First-principles data

Within PBEsol, a neutral vacant Hf site (Vac$_{\mathrm{Hf}}$) in tetragonal hafnia (48-atom cell) is found to have a cell spin magnetic moment of 4 Bohr magnetons and a largest local spin magnetic moment μ$_{spin}$ of 0.551 Bohr magnetons.
Within PET-OMAD-S+D3(BJ) (machine-learned potential), alpha-lithium nitride is found to have a mean atomic volume of 10.2 Å³ per atom. Experiment gives it a volume of 11.36 Å³/atom (diffraction).
Within PBEsol, a (10-10)-oriented surface of Pb$_{2}$SnSeTe$_{2}$ (P-3m1, trigonal) (7.7 Å film) is found to have an ionization potential of 4.80 eV.
Na substituting for Zr (site 1 of 2) in HfZr2TiSi4 (Pm) (1 in 8) was studied in r2SCAN, where its DOS within ~0.4 eV of E$_{F}$ equals 0.363 states/eV per atom.
Within PBE, a neutral Li interstitial in WNbS2Se2 (P3m1) (24-atom cell) (remark: doubtful) is found to have a DOS within ~0.4 eV of E$_{F}$ of 0.301 states/eV per atom.
Within PBEsol, CaLi (P4/mmm, tetragonal) (remark: doubtful: the cell and its end members may not have kept one structure) is found to have an enthalpy of mixing ΔH$_{mix}$ with respect to pure Fm-3m calcium and Fm-3m lithium of 11.61 meV/atom.
Within PET-OMat-S (machine-learned potential), Sn$_{2}$CdZnAs$_{2}$P$_{2}$ (P1, triclinic) is found to have a formation energy per atom of -0.15 eV per atom.
CrZrTi$_{3}$N$_{5}$ (Cm, monoclinic) was studied in PET-OMat-S (machine-learned potential), where its bulk modulus B equals 230 GPa.
Within PBE, C11b niobium disilicide is found to have a DOS within ~0.4 eV of E$_{F}$ of 0.339 states/eV per atom.
Within r2SCAN, a neutral Pb antisite on the Si site (Pb$_{\mathrm{Si}}$) in a sheet of Pb$_{3}$SiC$_{2}$ (24-atom cell, from the pure elements) (remark: doubtful: it includes the strain energy of another functional's geometry) is found to have a formation energy E$_{f}$ of 1.16 eV.
Within PBE, the (11-20) surface of InGaNAs (P3m1) (7.6 Å film) is found to have a calculated band gap E$_{g}$ of 0.53 eV.
Within r2SCAN, SnTlCsF$_{6}$ (P3m1, trigonal) (remark: doubtful: it includes the strain energy of another functional's geometry) is found to have a formation energy per atom of -2.71 eV per atom.
Ba at the Pb position (Ba$_{\mathrm{Pb}}$) in fluorite-type lead(II) fluoride (1 in 8) was studied in r2SCAN, where its substitution energy E$_{sub}$ equals -4.81 eV.
A (11-20)-oriented surface of Pb$_{2}$K$_{2}$PSb (P3m1, trigonal) (6.7 Å film) was studied in LDA, where its E$_{vac}$ − E$_{CBM}$ equals 3.15 eV.
Within PBE, the (001) surface of C54 TiSi2 (Fddd) (6.4 Å film) is found to have a DOS within ~0.2 eV of E$_{F}$ of 0.921 states/eV per atom.
Within LDA (VWN), SnGeTe2 (Pmn21) is found to have a DOS within ~0.4 eV of E$_{F}$ of 0.089 states/eV per atom.
InAl$_{3}$Hg$_{2}$Te$_{8}$ (C2, monoclinic) was studied in PBEsol+D3, where its electron band mass equals 0.19 m0.
A neutral Zr vacancy (site 1 of 2) in Zr3TiN2 (Amm2) (24-atom cell, from the pure elements) was studied in PET-OMat-S (machine-learned potential), where its formation energy E$_{f}$ equals 3.28 eV.
Within r2SCAN, the neutral N self-interstitial (N$_{\mathrm{i}}$) in chalcopyrite magnesium silicon nitride (32-atom cell) is found to have a maximum displacement of a host atom from its unrelaxed position of 0.629 Å.
Within SCAN, GaAlNAs (P3m1) is found to have a DOS within ~0.4 eV of E$_{F}$ of 0.123 states/eV per atom.
Within PBE+D3(BJ), a sheet of ZnPS3 (C2/m) (2 layers) is found to have a m$_{h}$* (harmonic average over directions) of 0.469 m0.
A (010)-oriented surface of cotunnite-type calcium hydride (5.3 Å film) was studied in PBEsol, where its surface energy γ equals 0.77 J/m^2.
YLaBe$_{3}$As$_{4}$ (P-6m2, hexagonal) was studied in WC, where its DOS within ~0.4 eV of E$_{F}$ equals 0.212 states/eV per atom, its modulus of rigidity (Hill average) equals 33.35 GPa, its Hill-averaged Young's modulus equals 86.37 GPa, its C$_{11}$ equals 132.1 GPa, its C$_{12}$ equals 58.81 GPa and its C$_{13}$ equals 35.37 GPa.
A free-standing 2D crystal of diindium pentatelluride (Cmc2$_{1}$, orthorhombic) (2 layers) was studied in HSE06@PBE, where its calculated band gap E$_{g}$ equals 1.41 eV.